Simulation summary

Al4C4Si (space group Pnma), start: r²SCAN
functional: GW (G0W0 from r2SCAN)
calculated electronic band gap: 2.3 eV
expt.: Al4C4Si (hexagonal wurtzite-type Al4C4Si, P63mc): band gap 2.5 eV (phase modulated spectroscopic ellipsometry)

Ca3MgO12Si4 (space group Ia-3)
functional: DFT-HSE06
calculated electronic band gap: 6.7 eV

zircon-type ScVO4 (space group I41/amd)
functional: DFT-r2SCAN
calculated electronic band gap: 3.0 eV
expt.: optical gap 3.49 eV (77 K, lowest band of the luminescence excitation spectrum)

Ca16Hf15O48Te (space group P1)
functional: DFT-HSE06
calculated electronic band gap: 4.1 eV

Bi8In3IrO27STa4 (space group P1)
functional: DFT-HSE06
calculated electronic band gap: 2.4 eV

InS3TlU (space group Cmcm)
functional: DFT-HSE06
calculated electronic band gap: 0.3 eV

Ba2O3Pb (space group P213)
functional: DFT-HSE06
calculated electronic band gap: 3.8 eV

K2S3Ti (space group Cmcm)
functional: DFT-HSE06
calculated electronic band gap: 2.0 eV